Computed values

MACE-MPA-0 (machine-learned potential) gives ζ′-Au5Sn a volume of 19.0 Å³/atom. Measurements on it find a volume of 17.88 Å³/atom (diffraction).
SCAN+rVV10 predicts that RbLiGeF6 [No. 149] (remark: doubtful) has a hole mass (harmonic mean over directions) of 7.200 m_e.
rVV10 gives As2SSe2 [No. 166] (ε_biax = +1.5% in the (0001) plane) an energy relative to the unstrained cell of 3.561 meV/atom and a mean in-plane stress, positive in tension of 1.630 GPa.
HSE12 predicts that YZnGa [No. 186] (pressure: 4 GPa) has a lowest optical phonon at the zone centre (negative if imaginary) of 123.5 cm⁻¹.
SCAN+rVV10 predicts that Mg4LaAg [No. 123] (remark: doubtful) has a density of states within about 0.2 eV of the Fermi level of 0.509 states/eV per atom.
MACE-MPA-0 (machine-learned potential) gives La2NiRhGe6 [Amm2] an energy of formation of -0.72 eV/atom.
LDA gives Ti2Si3C5 [I-4m2] an energy of formation of -0.12 eV/atom.
DD-RSH-CAM gives BaZrF6 [Fm-3m] a calculated smallest direct gap of 13.86 eV.
optB88-vdW predicts that CuPd2Al4 [Cmmm] has a density of states within about 0.2 eV of the Fermi level of 0.279 states/eV per atom.
WC gives Hf2SnVO8 [Cmm2] a calculated band gap of 0.00 eV.
AM05 gives WC-type NbN [P-6m2] a density of states within about 0.4 eV of the Fermi level of 0.157 states/eV per atom.
r²SCAN+D3(BJ) predicts that ordered Mo0.5W0.5Se1.75S0.25 [No. 8] has a highest zone-centre vibration of the computed cell of 412.8 cm⁻¹ and an energy of mixing from MoWSe4 and MoWS4 in the P-6m2 structure of 6.101 meV/atom.
HSE06 predicts that NiAl4Si [P4/mmm] has a density of states within about 0.2 eV of the Fermi level of 0.260 states/eV per atom.
LDA gives hexagonal FeGe [P6/mmm] (+3% biaxial strain in the (10-10) plane, other dimensions held) a density of states within about 0.2 eV of the Fermi level of 0.889 states/eV per atom, a spin polarisation near the Fermi level of -11.59 % and a largest spin moment on one atom of 2.117 μB. Measurements on unstrained FeGe (B35-type hexagonal kagome (CoSn type), P6/mmm) find an ordered moment of 1.5 μB (single crystal, for Fe, neutron scattering).
HSE06 gives Pb3Zn2Se5 [No. 12] (same cell size and shape as Pb3Zn2S5) a calculated smallest direct gap of 0.624 eV.
optPBE-vdW predicts that SnGe2Pb2 [No. 8] has an energy of formation of 0.19 eV/atom.
r2SCAN gives Ga5AlN6 [No. 65] (remark: doubtful) a hole mass (harmonic mean over directions) of 0.640 m_e.
r2SCAN gives LaAg2Al3 [No. 191] (same cell size and shape as LaPd2Al3) a mean distance to the nearest neighbour of 2.741 Å and a mean distance from the Ag site to its 6 nearest neighbours of 2.655 Å.
HSE06 predicts that ordered Ba0.5Ca0.5AuSb [No. 164] has a bulk modulus of 52 GPa.
r2SCAN predicts that ordered K0.25Rb0.75AgSe [No. 107] has a mean electron mass of 0.19 m_e.
HISS predicts that ZrLiSi [No. 187] has a lowest optical phonon at the zone centre (negative if imaginary) of 178.6 cm⁻¹.
SevenNet-0+D3(BJ) (machine-learned potential) gives InAl3N3P [No. 6] (ε_biax = -1.5% in the (001) plane) a volume of 13.6 Å³/atom.
r2SCAN predicts that Zn [No. 12] has a density of states within about 0.2 eV of the Fermi level of 0.173 states/eV per atom, a mean Fermi velocity of 13.79 10⁵ m/s, a Drude plasma energy (mean over directions) of 8.664 eV, a resistivity times mean free path, ρλ (mean over directions) of 10.22 10⁻¹⁶ Ω m² and an energy relative to the hcp structure of 15.80 meV/atom. When Zn (P63/mmc) is measured, the plasma energy is 10.01 eV.
optPBE-vdW predicts that CdAs2 [I4122] has a lowest optical phonon at the zone centre (negative if imaginary) of 39.75 cm⁻¹.
PBEsol predicts that ordered Sn0.4375Si0.5625 [No. 160] has a volume of 25.7 Å³/atom.
HISS gives CaAgCuSi2 [I-4m2] (at 1.5 GPa) a density of states within about 0.2 eV of the Fermi level of 0.236 states/eV per atom.
HSE06 gives ordered Sn0.4Ge0.2Si0.4 [No. 166] (ε_biax = +1.6% in the (0001) plane) an energy relative to the unstrained cell of 5.719 meV/atom and a mean in-plane stress, positive in tension of 2.147 GPa.
PBEsol predicts that stannite Cu2CdSnTe4 (+0.75% uniaxial strain parallel to [100]) has a lowest optical phonon at the zone centre (negative if imaginary) of 41.64 cm⁻¹.
PBEsol gives Cd3ZnHgSe3Te2 [Cm] an energy of formation of -0.43 eV/atom.
BLYP gives BaAg2VS4 [No. 23] a net moment of 0.13 μB/atom.
r²SCAN+SOC predicts that CdZn2Ga [P4/mmm] has a density of states within about 0.2 eV of the Fermi level of 0.238 states/eV per atom.
PBEsol predicts that Y4SbP2Se [No. 10] has a bulk modulus of 83 GPa.